crystal	space group	system	functional	remark	computed band gap [eV]	experiment
orthorhombic perovskite samarium orthoferrite	-	at the r2SCAN+U geometry	r²SCAN with its own U and V	4f levels left out	3.9	optical gap = 2.06 eV
triclinic tungsten oxytetrafluoride	No. 2	-	r2SCAN meta-GGA	-	5.0	-
Ba2TiGe2O8	Cmm2	-	HSE06+D3	-	5.7	-
tetragonal CZTS	No. 82	-	B3LYP	-	1.5	-
Ba3NiTa2O9	P-3m1	-	HSEsol	-	4.8	-
RbTiO(AsO4)	Pna21	-	r²SCAN+D4	-	3.6	-
orthorhombic aluminum oxychloride	No. 59	-	DFT-LDA	-	5.8	-
marcasite-type ruthenium diphosphide	No. 58	-	r²SCAN+D3	-	0.6	optical gap = 0.8 eV (300 K, direct)
Rb2In2(Te4O10)(TeO3)2	P-1	on the r2SCAN structure	HSE06 with spin-orbit coupling	-	4.3	-
orthorhombic strontium metatantalate	No. 62	r²SCAN-relaxed geometry	QSGW with the vertex	-	6.3	band gap = 4.4 eV (orthorhombic)
tetragonal iron telluride	-	-	r2SCAN meta-GGA	-	0.6	-
CsCl-type thallium bromide	No. 221	r2SCAN+rVV10 optimized structure	G0W0@r²SCAN	-	3.3	band gap = 2.68 eV
h-yttrium indium oxide	-	-	BLYP	-	2.0	band gap = 3.8 eV (powder, diffuse reflectance edge)
orthorhombic Ag2Nb(S2)(P2S6)	No. 62	r²SCAN-relaxed geometry	CAM-B3LYP	-	5.6	-
orthorhombic yttrium orthoaluminate	-	-	revPBE	-	5.7	-
CsTa3O6(SeO3)2	P-3m1	on the r2SCAN structure	r²SCAN0	-	5.3	-